DFT results

Compound; System; expt.; Functional; Calculated VBM–CBM gap [eV]
CdI2-type hafnium diselenide; ultrathin sheet, 2 layers; bulk HfSe2 (CdI2-type layered hexagonal, P-3m1): band gap = 1.22 eV (single crystal, 300 K, optical absorption); r2SCAN+D3(BJ); 0.91